Calculated properties

r²SCAN gives Zn$_4$BeSSe$_4$ (R3m) (remark: without LO-TO splitting) an ω$_{max}$(Γ) of 527 cm^-1.

SevenNet-0 (machine-learned potential) gives TiNbCoSi2 (I-4m2) (at 5 GPa) (remark: without LO-TO splitting) an ω$_{max}$(Γ) of 602 cm^-1.

PBEsol gives Pd3Ag3Sn2 (P-6m2) (remark: without LO-TO splitting) an ω$_{max}$(Γ) of 190 cm^-1.

PBEsol predicts that Zn$_2$Ca$_2$S$_3$Se (Pm) (remark: without LO-TO splitting) has an ω$_{max}$(Γ) of 314 cm^-1.

HSE06 predicts that FeAuF6 (R-3) (+0.8% biaxial strain in the (10-10) plane) (remark: without LO-TO splitting) has an ω$_{max}$(Γ) of 588 cm^-1.

GFN1-xTB (tight binding) gives Ag$_4$NaBr$_5$ (I4/mmm) (remark: without LO-TO splitting) an ω$_{max}$(Γ) of 170 cm^-1.

PBEsol gives Au$_3$Mg$_5$ (Cmmm) (remark: without LO-TO splitting) an ω$_{max}$(Γ) of 338 cm^-1.

PBEsol gives Mg2NH (R-3m) (remark: without LO-TO splitting) an ω$_{max}$(Γ) of 817 cm^-1.

PET-OMAD-S (machine-learned potential) gives Sr2AuO2Cl (R-3m) (remark: without LO-TO splitting) an ω$_{max}$(Γ) of 587 cm^-1.

LDA gives InSbSSe$_2$ (P3m1) (remark: without LO-TO splitting) an ω$_{max}$(Γ) of 226 cm^-1.

PBEsol gives Pt4Pd3Si (I4/mmm) (+1.12% shear strain between [110] and [001]) (remark: without LO-TO splitting) an ω$_{max}$(Γ) of 255 cm^-1.

PBEsol predicts that MnCo2Sn (Fm-3m) (+1.5% biaxial strain in the (001) plane) (remark: without LO-TO splitting) has an ω$_{max}$(Γ) of 244 cm^-1.

PBEsol gives InCsSe$_2$ (I$\bar{4}$m2) (at the lattice parameters of CsInTe$_2$) (remark: without LO-TO splitting) an ω$_{max}$(Γ) of 185 cm^-1.

CHGNet 0.3.0 (machine-learned potential) predicts that MnScAsO (P4/nmm) (biaxial ε$_∥$ = -0.5%, (001) plane) (remark: without LO-TO splitting) has an ω$_{max}$(Γ) of 500 cm^-1.

PBEsol predicts that LiCuInAlTe4 (I-4) (+3% uniaxial strain along [110]) (remark: without LO-TO splitting) has an ω$_{max}$(Γ) of 354 cm^-1.

HSE06 predicts that Cr$_4$NbTi (F$\bar{4}$3m) (remark: without LO-TO splitting) has an ω$_{max}$(Γ) of 422 cm^-1.

PBEsol gives In$_3$Zn$_3$Co$_3$Zr$_2$Hf (Imm2) (remark: without LO-TO splitting) an ω$_{max}$(Γ) of 231 cm^-1.

PBEsol predicts that GeSi$_5$N$_8$ (F$\bar{4}$3m) (remark: without LO-TO splitting) has an ω$_{max}$(Γ) of 960 cm^-1.

r²SCAN gives magnesium hafnate (MgHfO$_3$) (C2/m) (remark: without LO-TO splitting) an ω$_{max}$(Γ) of 727 cm^-1.

HSE12s predicts that Cu$_2$Pt (Fm$\bar{3}$m) (at the lattice parameters of PtAl$_2$) (remark: without LO-TO splitting) has an ω$_{max}$(Γ) of 167 cm^-1.

PBEsol predicts that CaC2-type strontium dicarbide (biaxial ε$_∥$ = -2.4%, (110) plane) (remark: without LO-TO splitting) has an ω$_{max}$(Γ) of 1888 cm^-1. Experimentally, unstrained SrC2 (I4/mmm) has a highest zone-centre phonon of 1850 cm⁻¹ (powder).

HSE06 predicts that VTlBa$_2$O$_6$ (I4/m) (at the lattice parameters of Ba$_2$TlNbO$_6$) (remark: doubtful; without LO-TO splitting) has an ω$_{max}$(Γ) of 698 cm^-1.

r²SCAN predicts that Ga2AlPSb2 (P3m1) (-2% biaxial strain in the (10-10) plane) (remark: without LO-TO splitting) has an ω$_{max}$(Γ) of 365 cm^-1.

rVV10 predicts that YIn2SbTe6 (Pm) (remark: without LO-TO splitting) has an ω$_{max}$(Γ) of 167 cm^-1.

PBEsol predicts that discandium carbide (Sc$_2$C) (P$\bar{3}$m1) (+1% biaxial strain in (0001), no Poisson relaxation) (remark: without LO-TO splitting) has an ω$_{max}$(Γ) of 460 cm^-1.

r²SCAN gives Li$_4$Cs$_2$Br$_5$Cl (I$\bar{4}$2m) (P = 1 GPa) (remark: without LO-TO splitting) an ω$_{max}$(Γ) of 398 cm^-1.

optB88-vdW gives ZnBe$_3$Se$_4$ (P$\bar{4}$3m) (P = 7.5 GPa) (remark: without LO-TO splitting) an ω$_{max}$(Γ) of 591 cm^-1.

r²SCAN predicts that rhombohedral alite (C3S) (biaxial ε$_∥$ = -3.6%, (10$\bar{1}$0) plane) (remark: without LO-TO splitting) has an ω$_{max}$(Γ) of 1022 cm^-1.

r²SCAN gives scheelite lutetium vanadate (P = 20 GPa) (remark: without LO-TO splitting) an ω$_{max}$(Γ) of 898 cm^-1. Experiment gives LuVO4 (I41/a) at ambient pressure a highest zone-centre phonon of 830 cm⁻¹ (Raman).

SevenNet-0 (machine-learned potential) predicts that Al$_2$ZnTa (I$\bar{4}$m2) (remark: without LO-TO splitting) has an ω$_{max}$(Γ) of 320 cm^-1.

r²SCAN predicts that Mo2Co3Ag (P-6m2) (remark: without LO-TO splitting) has an ω$_{max}$(Γ) of 245 cm^-1.

PET-OMat-S (machine-learned potential) predicts that monoclinic NiP2 (C2/c) (remark: without LO-TO splitting) has an ω$_{max}$(Γ) of 454 cm^-1.